Calculated properties

Task: estimate the PET-OMat-S (machine-learned potential) result for Ge8S3Se5 in C2/m (at 0.5 GPa).
Answer: V/N 21.6 Å³ per atom

Q: What does PBE+U give for tetragonal V5Rb2O13 in I4mm?
A: The V/N is 18.3 Å³ per atom.

Task: estimate the rigid-ion Morse (force field) result for tetragonal Zr2SrCaO6 in P4/mmm.
Answer: V/N 14.2 Å³ per atom

Q: What does GGA-PBE give for cubic silver(I) iodide (AgI) in F-43m (-3% biaxial strain parallel to (001))?
A: The V/N is 35.8 Å³ per atom.
When unstrained AgI (F-43m) is measured, the volume is 34.31 Å³/atom (diffraction).

Task: estimate the EAM (force field) result for monoclinic Ni4PtCoFe4 in Pm.
Answer: V/N 11.4 Å³ per atom

Task: estimate the PET-OMat-S+D3(BJ) (machine-learned potential) result for trigonal Cd4SrBaAs4 in P-3m1 (at 1 gigapascals).
Answer: V/N 25.7 Å³ per atom

Task: estimate the r²SCAN result for monoclinic Li2AsPS6 in Cm.
Answer: V/N 21.5 Å³ per atom

Q: What does GGA-PBEsol give for CaCu5-type lanthanum pentanickel?
A: The V/N is 13.7 Å³ per atom.
In the lab, it shows a volume of 14.42 Å³/atom (diffraction).

Task: estimate the SevenNet-0 (machine-learned potential) result for tetragonal neodymium cuprate (Nd2CuO4) in I4/mmm.
Answer: V/N 13.1 Å³ per atom
Experiment gives it a volume of 13.53 Å³/atom (diffraction).

Q: What does r²SCAN give for trigonal Zn2CdMgS4 in P3m1 (-0.75% biaxial strain parallel to (0001))?
A: The V/N is 21.5 Å³ per atom.

Task: estimate the PET-OMAD-S (machine-learned potential) result for orthorhombic Ti3Hf2SiCN3 in Imm2 (at 3 gigapascals).
Answer: V/N 12.3 Å³ per atom

Q: What does vdW-DF2 give for trigonal silicon carbide (SiC) in P3m1 (remark: doubtful: it relaxed to a cell whose proportions differ from the given one's by over 8%)?
A: The V/N is 13.1 Å³ per atom.
Measurements on SiC (R3m) find a volume of 10.35 Å³/atom (diffraction).

Task: estimate the PET-OMAD-S+D3(BJ) (machine-learned potential) result for trigonal Zn3CdO4 in P3m1 (+1.5% axial strain in the [0001] direction).
Answer: V/N 12.6 Å³ per atom

Q: What does PET-MAD-S 1.6 (machine-learned potential) give for rhombohedral Cd2SeTe in R-3m?
A: The V/N is 25.5 Å³ per atom.

Task: estimate the GGA-PBEsol result for hexagonal lanthanum(III) chloride (-1.6% biaxial strain parallel to (0001)).
Answer: V/N 25.3 Å³ per atom

Q: What does PET-MAD-S 1.6 (machine-learned potential) give for rhombohedral ZnHgTe2 in R3m?
A: The V/N is 31.9 Å³ per atom.

Q: What does PET-OMat-S (machine-learned potential) give for monoclinic NiCo2FeB4 in Pm (+2% biaxial strain parallel to (010))?
A: The V/N is 8.0 Å³ per atom.

Task: estimate the PET-OMat-S (machine-learned potential) result for tetragonal Ga3Ni12Hf in P4/mmm.
Answer: V/N 11.8 Å³ per atom

Q: What does GGA-PBE give for monoclinic K6Si2O7 in P2_1/c (+1.5% biaxial strain parallel to (100))?
A: The V/N is 18.1 Å³ per atom.
Experiment gives unstrained K6Si2O7 (P21/c) a volume of 17.05 Å³/atom (diffraction).

Q: What does GGA-PBE give for orthorhombic GaInTe2 in I222 (+2% biaxial strain parallel to (010))?
A: The V/N is 31.7 Å³ per atom.

Q: What does SevenNet-0 (machine-learned potential) give for rhombohedral GaInSc2O6 in R3?
A: The V/N is 11.8 Å³ per atom.

Task: estimate the MACE-MPA-0 (machine-learned potential) result for GeSb2Se2Te2 in I-4m2 (at 2 GPa).
Answer: V/N 27.6 Å³ per atom

Q: What does GGA-PBEsol give for monoclinic TiHfSiGe in Pm?
A: The V/N is 16.2 Å³ per atom.

Task: estimate the optB88-vdW result for beta-quartz germanium oxide (at 6 gigapascals).
Answer: V/N 15.5 Å³ per atom
As measured, GeO2 (P42/mnm) at ambient pressure has a volume of 9.20 Å³/atom (diffraction).